Computed values

When W2TeSe3 (P6_3/mmc, no. 194) is calculated with r²SCAN+rVV10, the formation enthalpy is -0.47 eV per atom. When a NiAlBO4(121) slab (Pnma, no. 62) is calculated with r²SCAN+U, the E_surf is 1.65 J/m². When an ErPt2 Laves phase(110) slab is calculated with RPBE, the O adsorption energy (RPBE) is -1.47 eV, the E_ads of CO (RPBE) is -1.53 eV and the ΔE_O* − ΔE_CO* from RPBE is 0.06 eV. When a ReFeP(011) slab (Pnma, no. 62) (NSP calculation) is calculated with r²SCAN, the vacuum work function is 4.71 eV. When Ti2Mo2Al (R-3m, no. 166) is calculated with r²SCAN, the volume per atom is 15.8 Å3/atom. We ran HSE on TiAs2O5 (P2_1, no. 4) and found that its formation enthalpy is -1.92 eV per atom. We ran r²SCAN on LiTiTa3N5 (Cmcm) and found that its density is 11.20 g/cm^3, its energy above the convex hull of competing phases is -1 meV per atom, its cohesive energy is 6.92 eV per atom and its electronic density of states at the Fermi level N(EF) is 0.04 per eV per atom. In the lab, Li2IrO3 (C2/m) shows a band gap of 0.34 eV (optical conductivity onset). When Li2IrO3 (P2_1/m, no. 11) is calculated with HSE, the calculated minimum direct band gap is 1.57 eV and the calculated band gap with SOC is 1.40 eV. When a Ni2SnTe2(0001) slab (P6_3/mmc, no. 194) is calculated with the study of adsorption in HSE06 (starting from r²SCAN's structures), the ΔE_ads(COOH) at the HSE06 level is 0.21 eV, the ΔE_ads(HCOO) at the HSE06 level is 0.31 eV and the COOH adsorption energy minus HCOO adsorption energy with the HSE06 hybrid functional is -0.10 eV. We ran r²SCAN on LiSbO3 (R-3) and found that its density is 5.68 g/cm^3 and its cohesive energy is 4.35 eV per atom. When a boron substitutional on carbon in GeSi11C12 (P31m, no. 157) is calculated with the study of a defect (r²SCAN+rVV10, against HSE06's band edges, with one trapped carrier's self-interaction removed), the mid-gap defect formation energy in the most favourable chemical-potential limit is 1.77 eV. We ran HSE06+D3 on BaGeN2 (I-42d, no. 122) and found that its formation enthalpy is -0.68 eV per atom. We ran r²SCAN on BaLa9Al2N8 (P4mm, no. 99) and found that its volume per atom is 21.3 Å3/atom. We ran HSE on Mo2CCl2 (P-3m1, no. 164) and found that its calculated minimum direct band gap is 1.49 eV. When Na3TlLa4Se8 (R-3m, no. 166) is calculated with r²SCAN, the shallow-donor binding energy in the hydrogenic effective-mass approximation is 64.2 meV, the donor Bohr radius is 7.5 Å, the hydrogenic acceptor ionization energy EA is 28.6 meV, the effective acceptor Bohr radius aA is 16.1 Å and the static dielectric constant for point-charge screening is 15.7. We ran r²SCAN+rVV10 on Sr6PbZr(BO3)6 (R-3, no. 148) and found that its rigidity modulus is 37 GPa and its Young's modulus (Y) is 93 GPa.